Q: What does r2SCAN meta-GGA give for orthorhombic Au₆InGe in Pmmm?
A: The atomic volume is 18 A^3/atom.

Task: estimate the r2SCAN meta-GGA result for hexagonal MoPt₂ in P6/mmm.
Answer: atomic volume 15 A^3/atom
In experiments on MoPt2 (Immm), the volume is 15.06 Å³/atom (diffraction).

Q: What does SevenNet-l3i5 (machine-learned potential) give for Gd6TaO12 in R-3?
A: The atomic volume is 14 A^3/atom.

Q: What does r2SCAN meta-GGA give for monoclinic Ti₆SiGe₅ in C2?
A: The atomic volume is 16 A^3/atom.